the magnesium cadmium mercury telluride MgCdHgTe3 in P-4m2, #115 was studied in optB88-vdW, where its calculated lowest direct bandgap equals 0.536 eV.

Cl (chlorine) in P21/c, #14 (at a pressure of 4.5 GPa) was studied in GW (G0W0 from r2SCAN), where its calculated lowest direct bandgap equals 4.221 eV.

Within DFT-HSE06, Cu2ZnSnS2Te2 in Fmm2 (at 2 GPa) is found to have a calculated lowest direct bandgap of 0.569 eV.

YAlF6 in Fm-3m (on the lattice of YGaF6) was studied in mBEEF, where its calculated lowest direct bandgap equals 7.633 eV.

Within DD-RSH-CAM, K4H2ClBr in P2/m, #10 (biaxially strained by +3% in the (001) plane) is found to have a calculated lowest direct bandgap of 6.647 eV.

wurtzite zinc oxide in P63mc, #186 ([1-100] axis strained uniaxially by +1%) was studied in MGGAC, where its calculated lowest direct bandgap equals 1.310 eV. In experiments on unstrained ZnO (P63mc), the band gap is 3.44 eV.

Within revPBE0, Ga2AlNP2 in I-4m2, #119 ([001] axis strained uniaxially by -1.5%) is found to have a calculated lowest direct bandgap of 2.377 eV.

Within DFT-HSE06, the strontium tantalum oxide Sr3Ta2O8 in R-3m, #166 is found to have a calculated lowest direct bandgap of 5.770 eV.

Within DSH, the cesium yttrium selenide CsYSe2 in R3m, #160 (same cell size and shape as CsScSe2) is found to have a calculated lowest direct bandgap of 3.588 eV.

the magnesium cadmium zinc telluride MgCdZn3Te5 in R3m, #160 was studied in DFT-r2SCAN, where its calculated lowest direct bandgap equals 1.598 eV.

Within DD-r2SCANH, the strontium zinc fluoride SrZn2F6 in C2/m, #12 (biaxially strained by -1.2% in the (001) plane) is found to have a calculated lowest direct bandgap of 11.06 eV.

Within HSE12, In2BP3 in I-4m2, #119 is found to have a calculated lowest direct bandgap of 1.334 eV.

Within MN12-SX, calcite CaCO3 in R-3c is found to have a calculated lowest direct bandgap of 7.411 eV.

the scandium gallium nitride ScGaN2 in R3m, #160 (same cell size and shape as ScAlN2) was studied in DFT-HSE06, where its calculated lowest direct bandgap equals 3.595 eV.

MgGeN2 (magnesium germanium nitride) in P3m1, #156 ([0001] axis strained uniaxially by -1%) was studied in DFT (LDA), where its calculated lowest direct bandgap equals 0.263 eV. In the lab, MgGeN2 (Pna21) shows a band gap of 4.28 eV (film, optical transmittance).

Within OFR2, BaS3 (barium trisulfide) in Aea2, #41 ([010] axis strained uniaxially by +2.4%) is found to have a calculated lowest direct bandgap of 1.206 eV. As measured, BaS3 (P-421m) has an optical gap of 2.6 eV (give or take 0.1, at room temperature, from a Tauc plot of transmittance, on a polycrystalline film).

Within DFT-HSE06, the lithium yttrium telluride LiYTe2 in I41/amd, #141 is found to have a calculated lowest direct bandgap of 1.558 eV.

half-Heusler TaPtGa was studied in DD-RSH-CAM, where its calculated lowest direct bandgap equals 1.161 eV.

Within WC, chalcopyrite MgSiP2 in I-42d (-1.5% uniaxial strain along [001]) is found to have a calculated lowest direct bandgap of 1.098 eV. When unstrained MgSiP2 (chalcopyrite, I-42d) is measured, the band gap is 2.03 eV (298 K, pseudodirect, E perpendicular to c, photoconductivity).

Y2H2SeS3 in Pm, #6 ([010] axis strained uniaxially by -0.75%) was studied in HSE06+D3(BJ), where its calculated lowest direct bandgap equals 3.050 eV, its E(ε) − E(0) equals 0.297 meV per atom and its uniaxial tensile stress (negative in compression) equals -0.607 GPa.

the potassium sodium lead bromide KNaPb2Br6 in R3, #146 ([1-100] axis strained uniaxially by +2.4%) was studied in BEEF-vdW, where its calculated lowest direct bandgap equals 3.009 eV.

Rb2InBiI6 in R3 was studied in DFT-HSE06, where its calculated lowest direct bandgap equals 1.643 eV, its directionally averaged hole effective mass (harmonic mean) equals 0.191 m_e, its shear modulus (VRH average) equals 4.05 GPa, its E_VRH equals 10.81 GPa, its elastic stiffness constant C11 equals 17.59 GPa and its elastic stiffness constant C12 equals 9.83 GPa.

Within DFT-HSE06, the magnesium zinc oxide Mg3ZnO4 in Pm-3m, #221 is found to have a calculated lowest direct bandgap of 5.308 eV.

Au2ZnSiS4 in Pmn21, #31 was studied in DD-PBE0+SOC, where its calculated lowest direct bandgap equals 2.493 eV.

Within PBE0-1/3, the aluminum telluride Al2Te5 in I4/m, #87 is found to have a calculated lowest direct bandgap of 3.143 eV.

MgSe (magnesium selenide) in R3m, #160 was studied in HISS, where its calculated lowest direct bandgap equals 4.098 eV. In the lab, MgSe (zinc blende, F-43m) shows a band gap of 4.05 eV (300 K).

Within M06-SX, monoclinic VBiO4 is found to have a calculated lowest direct bandgap of 4.018 eV.

Within HISS, the rubidium strontium thallium chloride RbSrTlCl6 in P312, #149 (same cell size and shape as CsSrTlCl6) is found to have a calculated lowest direct bandgap of 4.311 eV.

the tin platinum sulfide SnPt3S8 in C2/m, #12 was studied in OFR2, where its calculated lowest direct bandgap equals 1.095 eV.

zinc-blende indium nitride ([111] axis strained uniaxially by -2.4%) was studied in DFT-HSE06, where its calculated lowest direct bandgap equals 0.437 eV. Experimentally, unstrained InN (zincblende, F-43m) has a band gap of 0.61 eV (direct).

Within AM05, ScBiSbInO6 in R3 is found to have a calculated lowest direct bandgap of 3.172 eV.

Within DFT-HSE06, the barium tantalum fluoride BaTa2F6 in P-31m, #162 is found to have a calculated lowest direct bandgap of 0.613 eV and a directionally averaged hole effective mass (harmonic mean) of 0.246 m_e.